* cubic manganese in Im-3m, cubic: SevenNet-l3i5 (machine-learned potential) (remark: not the ground state) average volume per atom 11.0 Å³ per atom [experimental value: Mn (I-43m): volume 12.21 Å³/atom (298 K, diffraction)]
* gamma-Si3N4 in Fd-3m, -0.8% biaxial strain in the (001) plane: DFT-PBEsol strain energy 2.041 meV atom⁻¹, mean in-plane stress σ∥ (positive = tensile) -4.910 GPa
* Nb2PbS in Imm2: SevenNet-0 (machine-learned potential) average volume per atom 19.4 Å³ per atom
* tetragonal YScGe in I4/mmm, tetragonal: PET-OMat-S (machine-learned potential) isotropic shear modulus μ (Hill approximation) 43.92 GPa, VRH Young's modulus 108.0 GPa, elastic stiffness coefficient c11 108.5 GPa, elastic stiffness coefficient c12 41.13 GPa, elastic stiffness coefficient c13 39.29 GPa, elastic stiffness coefficient c33 148.7 GPa
* orthorhombic HfTi3Si4 in Pmmm, orthorhombic: DFT-PBEsol electronic density of states near the Fermi level (within about 0.2 eV) 0.531 states/eV per atom
* monoclinic Sr2HfRuO6 in C2/m, monoclinic: SevenNet-l3i5 (machine-learned potential) average volume per atom 13.2 Å³ per atom
* cubic Si7Ge in P-43m, cubic, (001) in-plane biaxial strain of -1.2%: PET-MAD-S 1.6 (machine-learned potential) strain energy 2.639 meV atom⁻¹, mean in-plane stress σ∥ (positive = tensile) -1.781 GPa
* YLaAl2O6 in P-3m1: DFT-r2SCAN calculated smallest valence-to-conduction band gap at the same k-point 4.399 eV
* cubic PbSrHfZrO6 in F-43m, cubic: DFT-PBEsol formation enthalpy -2.93 eV/atom
* orthorhombic In2TeS in Ima2, orthorhombic: DFT-PBE maximum distance from Te to its first-shell neighbors 2.841 Å
* orthorhombic NbWO5 in Pmmm, orthorhombic: DFT-r2SCAN (remark: doubtful) electronic density of states near the Fermi level (within about 0.4 eV) 0.317 states/eV per atom
* MoReS2Se2, 2D sheet, under an in-plane biaxial strain of -1.6%: DFT-PBE workfunction 4.33 eV
* cubic CaTaO3 in Pm-3m, cubic: DFT-PBEsol (remark: without LO-TO splitting) highest optical phonon frequency at Γ 684 cm^-1
* wurtzite cadmium selenide in P63mc, hexagonal: DFT (LDA) Debye temperature (elastic) 185.7 K [experimental value: Debye temperature 181 K]
* Ca3O2Se in I4/mmm: DFT-PBEsol reciprocal of the direction-averaged inverse hole effective mass 0.388 m_0
* tetragonal NiCuAl2 in P4/mmm, tetragonal, +3.6% biaxial strain parallel to (001), zero out-of-plane strain: PW91 lowest zone-center optical phonon frequency (negative if imaginary) 119.5 cm^-1